Crystal  Space group  System  measured  Theory  Remark  Result
Zn2SO  Cm  -  -  WC  -  m_e* 0.16 mₑ
K₂TaSbO₆  P4/mmm  +2% [110] uniaxial strain  -  GGA-PBEsol  doubtful  directional harmonic mean hole mass ⟨1/m_h*⟩⁻¹ 1.196 mₑ
Zr₂TiPdSi₄  Pm  -  -  r²SCAN  -  lattice constant a 5.298 angstrom; unit-cell parameter b 3.734 angstrom; cell length c 6.596 angstrom; mass per unit volume 5.745 g/cm^3; mean nearest-neighbour distance 2.570 angstrom; lattice angle β of the conventional cell 95.86 °
WMoS2Se2  Cm  +0.8% uniaxial strain along [010]  WMoS2Se2 (alloy, P63/mmc): optical gap 1.74 eV (nanostructure, UV-Vis absorbance)  GW (G₀W₀@PBE)  -  calculated smallest direct gap 1.708 eV
Fe2CoNi  I-4m2  +1.2% uniaxial strain along [110]  -  PET-OMat-S (machine-learned potential)  -  cell volume per atom 11.3 Å3/atom
ScGaAl₂N₄  Pm  -  -  HSEsol  -  calculated band gap 4.48 eV
wurtzite ZnS  P6₃mc  -  volume 19.81 Å³/atom (diffraction)  GGA-PBE  -  cell volume per atom 20.2 Å3/atom
24R-SiC  R3m  -2.4% biaxial strain in the (0001) plane  unstrained SiC (27R, R3m): a = 3.079, c = 67.996 Å; unstrained SiC (phase not stated): density 3.2 g/cm³ (fiber)  GGA-PBE  -  lattice constant a 3.021 angstrom; cell length c 61.02 angstrom; mass per unit volume 3.313 g/cm^3; mean nearest-neighbour distance 1.861 angstrom; minimum first-shell distance around Si 1.861 angstrom; distance from Si to its farthest first-shell neighbor 1.896 angstrom
In2CS  P3m1  +2% biaxial strain in the (0001) plane  -  MACE-MPA-0 (machine-learned potential)  -  cell volume per atom 21.7 Å3/atom
K2PdC2  P-3m1  -2.25% biaxial strain in the (10-10) plane  -  PET-OMAD-S (machine-learned potential)  -  cell volume per atom 22.9 Å3/atom
HfTiSSe₃  P3m1  -  -  PBE+D3(BJ)  -  ΔH_f -1.30 eV atom⁻¹
Zn2NBr  Pnma  +1.2% biaxial strain in the (100) plane  unstrained Zn2NBr (Pna21): band gap 3.28 eV  GGA-PBE  -  calculated smallest direct gap 1.851 eV